Formula, Space group, System, Theory, Remark, Result, lab value
L12 uranium trialuminide, -, uniaxially strained by +1.5% along [001], SevenNet-0 (machine-learned potential), not the ground state, volume 19 Å³/atom, unstrained UAl3 (Pm-3m): volume 19.23 Å³/atom (diffraction)
monoclinic ordered In0.6Al0.4P0.2Sb0.8, "Cm, No. 8", -, HSE06, -, calculated band gap 0.8 eV, -